Calculated properties

Q: What does WC give for zeta-vanadia?
A: The computed widest gap near the Fermi level is 1.449 eV and the computed gap between filled and empty levels is 1.449 eV.
As measured, V2O5 (Pmmn) has a band gap of 2.34 eV.

Q: What does HSE06 give for Br substituting for O in GdVO4 [I41/amd] (1 in 24) (remark: doubtful)?
A: The computed widest gap near the Fermi level is 2.462 eV.

Task: estimate the r2SCAN result for the Lu_Ag defect in chalcopyrite silver indium disulfide (x_Lu = 12.5%).
Answer: computed widest gap near the Fermi level 0.730 eV and computed gap between filled and empty levels 0.000 eV
Measurements on undoped AgInS2 (chalcopyrite, I-42d) find a band gap of 1.9 eV (298 K, low-temperature form).

Task: estimate the RS-DDH result for zircon-type scandium orthovanadate [No. 141].
Answer: computed widest gap near the Fermi level 4.639 eV and computed gap between filled and empty levels 4.639 eV
When ScVO4 (I41/amd) is measured, the optical gap is 3.49 eV (77 K, lowest band of the luminescence excitation spectrum).

Q: What does HSE06 give for a sheet of ThNI?
A: The computed widest gap near the Fermi level is 3.947 eV and the computed gap between filled and empty levels is 3.947 eV.

Q: What does HSE06+D3(BJ) give for a neutral Te interstitial in SbTeCl [P3m1] (27-atom cell)?
A: The computed widest gap near the Fermi level is 0.635 eV and the computed gap between filled and empty levels is 0.635 eV.

Q: What does CAM-B3LYP+SOC give for the neutral V_Te defect (site 1 of 4) in ordered Cd₀.₇₅Zn₀.₂₅Te [No. 26] (32 atoms per supercell)?
A: The computed widest gap near the Fermi level is 3.281 eV and the computed gap between filled and empty levels is 3.281 eV.

Task: estimate the PBEsol result for the Cd_Na defect in NaAcPb₂S₄ [No. 139] (substitution level 1/4).
Answer: computed widest gap near the Fermi level 0.735 eV and computed gap between filled and empty levels 0.000 eV

Q: What does r2SCAN give for Cl substituting for Se in SrGa2Se2Te2 [Cccm] (1 in 8)?
A: The computed widest gap near the Fermi level is 1.403 eV and the computed gap between filled and empty levels is 0.000 eV.

Q: What does HSE06 give for MgZnS2 [Pna21]?
A: The computed widest gap near the Fermi level is 4.086 eV and the computed gap between filled and empty levels is 4.086 eV.

Q: What does rVV10 give for the Ta_Mo defect in ordered Rb₁.₅Na₀.₅MoO₄ [No. 164] (substitution level 1/6)?
A: The computed widest gap near the Fermi level is 4.388 eV and the computed gap between filled and empty levels is 0.000 eV.
As measured, undoped Rb1.5Na0.5MoO4 (P-3m1) has an optical gap of 4.84 eV (UV-vis-NIR diffuse reflectance edge).

Q: What does r2SCANh give for In5P3S3 [Pm]?
A: The computed widest gap near the Fermi level is 1.742 eV and the computed gap between filled and empty levels is 1.742 eV.

Task: estimate the WC result for the Zn_In defect in AgInGeS₄ [No. 82] (substitution level 1/5).
Answer: computed widest gap near the Fermi level 1.498 eV and computed gap between filled and empty levels 0.000 eV

Task: estimate the HSE06 result for the neutral Nb_La defect in Ba₂LaNbO₆ [No. 14] (40 atoms per supercell) (remark: doubtful: the moment doesn't fit the electron count, so bands are partly filled on this k-mesh).
Answer: computed widest gap near the Fermi level 2.592 eV, computed gap between filled and empty levels 0.000 eV, net spin moment of the cell 1.5 μB and largest spin moment on one atom 0.826 μB

Task: estimate the LDA result for Rb₂ThPbS₄ [No. 10].
Answer: computed widest gap near the Fermi level 1.817 eV and computed gap between filled and empty levels 1.817 eV

Q: What does PBE0 give for the Cl_O defect (site 1 of 7) in alpha-disodium dichromate (substitution level 1/28)?
A: The computed widest gap near the Fermi level is 3.888 eV, the computed gap between filled and empty levels is 3.888 eV, the net spin moment of the cell is 1 μB and the largest spin moment on one atom is 0.809 μB.

Task: estimate the HSE06 result for the neutral V_Cl defect (site 1 of 2) in Na₂PbCdCl₆ [No. 146] (30 atoms per supercell).
Answer: computed widest gap near the Fermi level 2.983 eV, computed gap between filled and empty levels 1.035 eV, net spin moment of the cell 1 μB and largest spin moment on one atom 0.282 μB

Task: estimate the LDA result for the Sc_Bi defect in paraguanajuatite (bismuth triselenide) (substitution level 1/14).
Answer: computed widest gap near the Fermi level 0.606 eV and computed gap between filled and empty levels 0.606 eV
Experimentally, undoped Bi2Se3 (tetradymite, R-3m) has a band gap of 0.27 eV (298 K).

Q: What does mBJ give for the C_N defect (site 5 of 7) in Al₃B₄N₇ [No. 160] (x_C = 4.76%)?
A: The computed widest gap near the Fermi level is 1.843 eV and the computed gap between filled and empty levels is 0.979 eV.

Task: estimate the optB88-vdW result for the neutral Se_Pb defect in Cs₂SrPb₂Se₄ [No. 12] (27 atoms per supercell).
Answer: computed widest gap near the Fermi level 1.238 eV and computed gap between filled and empty levels 1.238 eV

Task: estimate the HSE06 result for CsRbS2 [Imm2].
Answer: computed widest gap near the Fermi level 2.877 eV and computed gap between filled and empty levels 2.877 eV

Q: What does HSE06 give for the neutral V_Cd defect in NaCdSb [No. 129] (24 atoms per supercell)?
A: The computed widest gap near the Fermi level is 0.748 eV and the computed gap between filled and empty levels is 0.000 eV.

Task: estimate the HSE06 result for the neutral Taᵢ defect in TiTa₃O₆ [No. 148] (40 atoms per supercell).
Answer: computed widest gap near the Fermi level 0.738 eV, computed gap between filled and empty levels 0.738 eV, net spin moment of the cell 1 μB and largest spin moment on one atom 0.671 μB

Q: What does HISS give for the Bi_Zn defect (site 1 of 2) in Zn₃Ta₂O₈ [No. 15] (substitution level 1/6)?
A: The computed widest gap near the Fermi level is 3.466 eV, the computed gap between filled and empty levels is 1.500 eV, the net spin moment of the cell is 1 μB and the largest spin moment on one atom is 0.191 μB.
Experimentally, undoped Zn3Ta2O8 (C2/c) has a band gap of 4.5 eV (powder, UV-Vis diffuse reflectance).

Q: What does mBJ give for the Se_O defect (3-fold site) in Bi₁₂SnO₂₀ [No. 197] (substitution level 1/20)?
A: The computed widest gap near the Fermi level is 2.928 eV and the computed gap between filled and empty levels is 2.928 eV.
Measurements on undoped Bi12SnO20 (I23) find a band gap of 2.86 eV (powder, 295 K, diffuse reflectance).

Q: What does HSE06 give for the neutral La_In defect (site 1 of 2) in CsLaIn₂Br₆ [No. 146] (40 atoms per supercell)?
A: The computed widest gap near the Fermi level is 2.879 eV and the computed gap between filled and empty levels is 0.642 eV.

Task: estimate the HSE06 result for the neutral V_O defect (next to 1 Hf, 1 Si and 1 Ti) in ordered Hf₀.₅Ti₀.₅SiO₄ [No. 71] (48 atoms per supercell) (remark: doubtful: a hybrid seldom loses a moment, so this one has probably kept a false state from its start).
Answer: computed widest gap near the Fermi level 1.322 eV, computed gap between filled and empty levels 0.824 eV, net spin moment of the cell 0.000 μB and largest spin moment on one atom 0.758 μB

Task: estimate the HSE06 result for ScGa₃Al₂N₆ [No. 115].
Answer: computed widest gap near the Fermi level 3.646 eV and computed gap between filled and empty levels 3.646 eV

Q: What does PBEsol give for the neutral V_Cd defect (next to 2 S and 2 Se) in ordered PbCdS₀.₅Se₁.₅ [No. 1] (32 atoms per supercell) (remark: doubtful)?
A: The computed widest gap near the Fermi level is 1.206 eV.

Q: What does HSE06 give for Sn substituting for Ga in GaAl2AsSb2 [I-4m2] (1 in 5)?
A: The computed widest gap near the Fermi level is 0.908 eV and the computed gap between filled and empty levels is 0.000 eV.

Task: estimate the HSE06 result for the Se_P defect (site 1 of 4) in ordered In₀.₇₅Ga₀.₂₅P₀.₅As₀.₅ [No. 160] (substitution level 1/12).
Answer: computed widest gap near the Fermi level 0.430 eV and computed gap between filled and empty levels 0.000 eV

Task: estimate the r2SCAN result for the Cs_Rb defect (next to 1 S and 5 Se) in ordered RbSbS₀.₅Se₁.₅ [No. 1] (substitution level 1/8).
Answer: computed widest gap near the Fermi level 1.769 eV and computed gap between filled and empty levels 1.769 eV